Calculated properties

According to HISS, NiSnO2 in P63/mmc (remark: not the ground state) has an average volume per atom of 12.5 A^3/atom.
At the HSE level, Ca2N2S in C2/c (remark: doubtful) shows a calculated band gap Eg of 0.21 eV.
According to GGA-PBEsol, K3CuC4N4 in R3c has a formation energy per atom of -0.21 eV/atom.
According to r²SCAN, B3AlSb4 in Pm has an average distance from the B site to its 4 nearest neighbors of 2.331 Å.
According to GFN1-xTB (tight binding), GeSi2 in Imma (under uniaxial strain of +1% in the [010] direction, other dimensions fixed) has a calculated band gap Eg of 0.32 eV.
According to vdW-DF-cx, ordered LiCl0.5Br0.5 in I-42d has an average volume per atom of 23.7 A^3/atom.
According to mBEEF, Al4NAs3 in Amm2 ((001) in-plane biaxial strain of +1.5%) has a strain energy of 3.300 meV per atom and an average in-plane stress (tensile positive) of 1.882 GPa.
At the GGA-PBEsol level, Pb5CdS5Se in P3m1 shows an average volume per atom of 25.1 A^3/atom.
At the HSE06+D3(BJ) level, GaS in R-3m shows a calculated minimum direct band gap of 2.597 eV. In experiments on GaS (3-layer polytype, R-3m), the band gap is 2.55 eV (film, room-temperature photoluminescence).
According to r²SCAN, SnGe2Te3 in Cm has a lowest optical phonon frequency at Γ (imaginary shown as negative) of 57.20 cm⁻¹.
According to HSE06+D3, ordered In1.5Al0.5S3 in Cm has a calculated minimum direct band gap of 2.004 eV.
At the HSE level, ZnCdO4 in P21/c shows a formation energy per atom of -0.62 eV/atom.